Calculated properties

[GGA-PBE] C1 Eu1 Se1 Zn2 (P3m1), -3% biaxial strain in the (0001) plane: computed bandgap energy = 0.00 eV
[GGA-PBE] Bi2 Cl1 O4 Y1 (P4/mmm), +2.25% uniaxial strain along [001]: lattice parameter a = 3.887 Å, cell parameter along the c axis = 9.289 Å, crystal density = 7.173 g/cc, mean nearest-neighbor separation = 2.421 Å, minimum distance from Bi to its nearest neighbors = 2.251 Å, d_max from Bi to its first coordination shell = 2.251 Å; vs experimental value: unstrained Bi2 Cl1 O4 Y1 (P4/mmm): a = 3.849, c = 8.885 Å (diffraction)